1. Al4PAs2Sb (space group I-4, tetragonal): DFT (PBEsol) hole effective mass (harmonic mean over directions) 0.247 mₑ, Hill shear modulus 37.61 GPa, Young's modulus (Voigt–Reuss–Hill average) 95.66 GPa, C11 104.4 GPa, C12 52.64 GPa, C13 52.80 GPa
2. CuPt-type InAlP2, (0001) in-plane biaxial strain of -2%: HSE06 hybrid DFT calculated min. direct gap 2.466 eV, strain energy 10.37 meV per atom, average in-plane stress (tensile positive) -3.605 GPa; vs experimental value: Al0.5In0.5P (alloy, F-43m): smallest direct gap 2.61 eV (film, 6e+17 carriers per cm³, p-type cladding layer in laser structure, photoreflectance)
3. Cd3IrAu2 (space group P4/mmm, tetragonal): PET-OMAD-S (machine-learned potential) frequency of the lowest Γ-point optical mode (negative values denote imaginary frequencies) 47.40 cm^-1
4. SrCaAl (space group P4/nmm, tetragonal), keeping the SrCaZn lattice: r²SCAN+D3(BJ) calculated E_gap 0.00 eV
5. CsRb2VO4 (space group I-42m, tetragonal), P = 2.5 GPa: PET-MAD-S 1.6+D3(BJ) (machine-learned potential) cell volume per atom 20.1 Å^3/atom
6. NbW3 (space group P4_2/mmc, tetragonal): r2SCAN meta-GGA cell length a 5.120 angstrom, c-axis length 5.062 angstrom, ρ 16.13 g/cc, average nearest-neighbour interatomic distance 2.618 angstrom
7. TaV2N3 (space group R32, rhombohedral): HSE06 hybrid DFT calculated E_gap 0.00 eV
8. Cu2Te2S (space group C2/m, monoclinic), (001) in-plane biaxial strain of -1.5%: DFT (PBEsol) cell volume per atom 21.7 Å^3/atom
9. Fe2PtPd (space group P4/mmm): HSE06 hybrid DFT C13 126.5 GPa, C33 268.3 GPa, C44 72.02 GPa, maximum spin magnetic moment on a single atom 3.525 μB, Poisson's ratio νH in the Hill approximation 0.308, longitudinal acoustic velocity (polycrystalline average) 4.645 km s⁻¹
10. Cu2MgGeSe4 (space group I-4, tetragonal): B1WC calculated min. direct gap 1.326 eV
11. Sc6Bi4SeS (space group C2/m): HSE06 hybrid DFT formation energy from the elements -1.15 eV/atom
12. isoferroplatinum (FePt3), uniaxial strain ∥ [110]: +1.5%: DFT (PBEsol) (remark: not the ground state) cell volume per atom 14.4 Å^3/atom; vs experimental value: unstrained FePt3 (Pm-3m): volume 14.42 Å³/atom (diffraction)
13. Al4GeO8 (space group C2/m, monoclinic): r²SCAN+D3(BJ) average high-frequency dielectric constant 3.027, direction-averaged n(0) 1.740
14. Mg2CdZnO4 (space group R3m, rhombohedral): DFT (PBEsol) Debye temperature (elastic) 554.8 K
15. Li3Nb2BiO9 (space group P-3m1, trigonal): optB88-vdW formation energy from the elements -2.21 eV/atom
16. CuPbGeAs3 (space group P1, triclinic): r²SCAN+rVV10 N(E) within ~0.4 eV of EF 0.177 states/eV per atom